Benchmark for defect chalcopyrite ZnGa2Se4 (I-4)

Lattice constant c. Calculations give 10.96 Å with r2SCAN-L, 11.32 Å with BLYP, 10.77 Å with HSE06+D3, 11.18 Å with revPBE, 10.82 Å with HSEsol, 10.93 Å with PBE0, 10.96 Å with HSE06 hybrid DFT, 10.93 Å with r2SCAN meta-GGA, 10.75 Å with DFT-LDA, 11.08 Å with LAK, 10.87 Å with DFT (PBEsol), 11.07 Å with DFT (PBE), 10.87 Å with r2SCAN+rVV10 and 10.86 Å with r2SCAN+D3. Measurements give 10.99 Å (thiogallate).

Band gap. Calculations give 2.80 eV with an optimally tuned hybrid with spin-orbit coupling, on the r2SCAN structure, 2.50 eV with HSEsol, 2.10 eV with r2SCAN+D4, 3.13 eV with PBE0, 1.27 eV with optB88-vdW, 1.45 eV with DFT (PBEsol), 1.50 eV with PBE+D3(BJ), 2.04 eV with r2SCAN meta-GGA, 3.07 eV with QSGW with the vertex, on the r2SCAN structure, 2.90 eV with GW (G0W0@r2SCAN), 2.76 eV with B3LYP, on the r2SCAN structure, 2.52 eV with HSE06 hybrid DFT, 1.42 eV with DFT-LDA and 1.39 eV with DFT (PBE). Measurements give 2.2 eV (defect chalcopyrite, 298 K, approximate) and 2.47 eV (powder, 295 K, diffuse reflectance).

Highest zone-center phonon (calculated without LO-TO splitting). Calculations give 254 cm⁻¹ with r2SCAN meta-GGA, 259 cm⁻¹ with r2SCAN+rVV10, 253.8 cm⁻¹ with DFT (PBEsol), 239.3 cm⁻¹ with PET-OMat-S (machine-learned potential), 240.8 cm⁻¹ with DFT (PBE) and 253.1 cm⁻¹ with PET-OMAD-S (machine-learned potential). In the lab it is 259 cm⁻¹ (room-temperature Raman).

Lattice constant a. Calculations give 5.658 Å with LAK, 5.512 Å with HSEsol, 5.596 Å with HSE06 hybrid DFT, 5.512 Å with OFR2, 5.527 Å with r2SCAN+rVV10, 5.552 Å with optB86b-vdW, 5.433 Å with DFT-LDA, 5.567 Å with r2SCAN meta-GGA, 5.592 Å with PBE0, 5.505 Å with DFT (PBEsol), 5.63 Å with DFT (PBE), 5.517 Å with vdW-DF-cx, 5.551 Å with MS2 and 5.704 Å with revPBE. In the lab it is 5.496 Å (defect chalcopyrite, 298 K, structure uncertain) and 5.49 Å.

Density. Calculations give 4.93 g/cm³ with DFT (PBE), 5.35 g/cm³ with HSE06+D3, 5.04 g/cm³ with HSE06 hybrid DFT, 5.252 g/cm³ with DFT (PBEsol), 5.1 g/cm³ with rev-vdW-DF2, 5.21 g/cm³ with r2SCAN+rVV10, 5.12 g/cm³ with r2SCANh, 5.21 g/cm³ with r2SCAN+D3, 5.26 g/cm³ with HSEsol and 5.1 g/cm³ with r2SCAN meta-GGA. Experiment gives 5.21 g/cm³ (defect chalcopyrite, structure type marked uncertain).